First-principles data

Hg$_{3}$TeSe$_{2}$ [Cmc2$_{1}$] was studied in r2SCAN0, where its calculated band gap E$_{g}$ equals 0.50 eV.
Within PBEsol+D3, BaN$_{3}$Cl(010) surface [P2$_{1}$/m] (6.7 Å slab) is found to have a calculated band gap E$_{g}$ of 4.19 eV.
Within HSE06, the (001) surface of HfAg [P4/nmm] (13.1 Å film) is found to have a calculated band gap E$_{g}$ of 0.00 eV.
A15 iron(001) surface (5.0 Å slab) was studied in r2SCAN, where its calculated band gap E$_{g}$ equals 0.00 eV. When bulk Fe (phase not stated) is measured, the band gap is 0 eV (a metal, no gap).
Within HSE06+D3, In$_{2}$Ga$_{2}$SSe$_{3}$ [Pm] is found to have a calculated band gap E$_{g}$ of 1.59 eV.
Within r2SCAN, Mg$_{2}$Hf$_{2}$Pt$_{3}$ [R$\bar{3}$m] is found to have a calculated band gap E$_{g}$ of 0.00 eV.
Within LDA, Zr$_{2}$Ge(10$\bar{1}$0) surface [P$\bar{6}$2m] (12.8 Å slab) is found to have a calculated band gap E$_{g}$ of 0.00 eV.
Within HSE06, La$_{2}$Co$_{2}$GeSi [P4mm] (remark: doubtful: it relaxed to a cell whose proportions differ from the given one's by over 8%) is found to have a calculated band gap E$_{g}$ of 0.00 eV.
Within HSE06, Mg$_{3}$AuAg$_{2}$(110) surface [P4/mmm] (9.3 Å slab) is found to have a calculated band gap E$_{g}$ of 0.00 eV.
Within HSE06, dysprosium nickel germanide (DyNi2Ge2) [I4/mmm, no. 139] is found to have a calculated band gap E$_{g}$ of 0.00 eV.
Within HSE06, λ-manganese dioxide(001) surface (4.0 Å slab) (remark: not the ground state) is found to have a calculated band gap E$_{g}$ of 1.81 eV. When bulk MnO2 (phase not stated) is measured, the band gap is 0.25 eV.
Nb$_{12}$Cu$_{3}$Pb [Fm$\bar{3}$] was studied in HSEsol, where its calculated band gap E$_{g}$ equals 0.00 eV.
Cs4Sn3PbBr12 [I4/m] was studied in TPSS, where its calculated band gap E$_{g}$ equals 1.06 eV.
Within rVV10, a sheet of Ni$_{5}$AlSe$_{2}$ [I4/mmm] (2-layer-thick film) is found to have a calculated band gap E$_{g}$ of 0.00 eV.
Within WC, TiNbMoCo [Imm2] is found to have a calculated band gap E$_{g}$ of 0.00 eV.
Cu2CdGeS4 [I-42m] was studied in HSEsol, where its calculated band gap E$_{g}$ equals 1.54 eV. In the lab, Cu2CdGeS4 (orthorhombic, Pmn21) shows a band gap of 2.05 eV.
NbSn(001) surface [Cmcm] (11.1 Å slab) was studied in r2SCAN, where its calculated band gap E$_{g}$ equals 0.00 eV.
Within HSE06, a (11-20) film of LaYCu$_{2}$Si$_{2}$ (~8 Å thick, indexed on the ordered crystal's axes, outermost Cu replaced by Ni) is found to have a calculated band gap E$_{g}$ of 0.00 eV.
Zn$_{2}$Hg$_{2}$TeSe$_{3}$ [Cm] was studied in HISS, where its calculated band gap E$_{g}$ equals 0.28 eV.
θ-alumina(100) surface [C2/m] (17.2 Å slab) was studied in LDA, where its calculated band gap E$_{g}$ equals 4.38 eV. In experiments on bulk Al2O3 (θ, C2/m), the band gap is 7.4 eV.
A (100) slab of Mn2YSi2 [I4/mmm] (5.8 Å thick) was studied in HSE12, where its calculated band gap E$_{g}$ equals 0.00 eV.
Within LDA, Ge$_{3}$AsO$_{4}$F$_{3}$ [R3] is found to have a calculated band gap E$_{g}$ of 3.76 eV.
Within TASK, neptunium dioxide [Fm$\bar{3}$m] is found to have a calculated band gap E$_{g}$ of 0.21 eV. In experiments on NpO2 (Fm-3m), the optical gap is 2.85 eV (give or take 0.1, at room temperature, by optical absorption, on an epitaxial film).
Within HSEsol, Ca$_{6}$AgGa$_{5}$ [Cmmm] is found to have a calculated band gap E$_{g}$ of 0.00 eV.
Within DSH, RbK2Br3 [P-3m1] is found to have a calculated band gap E$_{g}$ of 7.97 eV.
A (10-10) film of gallium fluoride (roughly 7 Å in thickness, outermost F sites occupied by H) was studied in HSE06, where its calculated band gap E$_{g}$ equals 7.10 eV.
Within vdW-DF-cx, Au$_{2}$AgZn(10$\bar{1}$0) surface [R$\bar{3}$m] (8.4 Å slab) is found to have a calculated band gap E$_{g}$ of 0.00 eV.
Within HSE06, CaAl$_{4}$(100) surface [I4/mmm] (6.4 Å slab) is found to have a calculated band gap E$_{g}$ of 0.00 eV.
The (100) surface of CsLi2Sb [Pmmn] (4.8 Å film) was studied in PBEsol, where its calculated band gap E$_{g}$ equals 0.95 eV.
Within PBEsol, Li$_{3}$CuCl$_{4}$(11$\bar{2}$0) surface [R3m] (3.8 Å slab) is found to have a calculated band gap E$_{g}$ of 3.63 eV.
Within HSE06, MgLaRhGe$_{2}$(100) surface [I$\bar{4}$m2] (6.2 Å slab) is found to have a calculated band gap E$_{g}$ of 0.00 eV.
Within HSE06, cadmium fluoride(110) surface [P4$_{2}$/mnm] (10.8 Å slab) is found to have a calculated band gap E$_{g}$ of 4.47 eV. In the lab, bulk CdF2 (Fm-3m) shows a band gap of 8.0 eV (approximate).